WC run on TiSSe, ultrathin sheet finished: density of states N(E) averaged over approximately EF ± 0.2 eV = 0.268 states/eV per atom
PET-OMat-S (machine-learned potential) run on Fe7Co [Cmmm] finished: ΔEf = 0.00 eV/atom
GGA-PBEsol run on Ni₃Sn₂Sb₂ [#8], -1.5% biaxial strain in the (001) plane finished: V/N = 17.5 Å³ per atom
EAM (force field) run on TaW₂ [#139] finished: V/N = 16.4 Å³ per atom
PET-OMAD-S (machine-learned potential) run on GaAl₂ [#139] finished: V/N = 16.5 Å³ per atom
GGA-PBE run on ZrHf₂Nb₂N₅ [#44] finished: V/N = 11.4 Å³ per atom
GGA-PBEsol run on Hf9W4S [P63/mmc], -1% biaxial strain in the (0001) plane finished: lattice parameter a = 8.498 angstrom, c = 8.571 angstrom, ρ_calc = 14.71 g/cc, mean distance to the closest neighbouring atom = 2.695 angstrom, distance from hafnium to the closest atom in its first coordination shell = 2.633 angstrom, longest Hf–X distance (X = first-shell neighbor) = 3.212 angstrom
GGA-PBEsol run on HfZrSi₂O₈ [#119], +3% biaxial strain in the (001) plane finished: calculated Eg = 4.53 eV
HSE06@PBE run on GaAlO₃ [#148], -1.6% biaxial strain in the (0001) plane finished: calculated lowest direct bandgap = 5.888 eV [observed: GaAlO3 (alloy, R-3c): band gap 6.45 eV (film, XPS energy-loss onset)]
GGA-PBEsol run on Zn₃CdSnSiO₈ [#160] (remark: without LO-TO splitting) finished: highest phonon wavenumber at q = 0 (without LO–TO splitting) = 747 1/cm
GGA-PBEsol run on TiZrO₄ [#166], at 9 GPa finished: dilatation ΔV/V = -3.176 %
GGA-PBE run on HfSiC2 [P63mc] finished: electron effective mass m* = 0.34 m_e
DFT-LDA run on gallium(III) antimonide-I, -2.4% uniaxial strain along [001] finished: E_strain = 3.160 meV/atom, σ (uniaxial, tension positive) = -1.437 GPa
GGA-PBE run on Ba2BiNbO6 [P4/mmm], at 4.5 GPa finished: V/N = 15.6 Å³ per atom
GGA-PBEsol run on rutile-type manganese difluoride, +3.6% biaxial strain in the (001) plane (remark: not the ground state) finished: V/N = 13.7 Å³ per atom [observed: unstrained MnF2 (P42/mnm): volume 13.11 Å³/atom (diffraction)]
PBE0@PBE run on InF₃ (indium(III) fluoride) [#167], at 8 GPa finished: calculated Eg = 7.31 eV [observed: InF3 (R-3c) at ambient pressure: band gap 8.2 eV]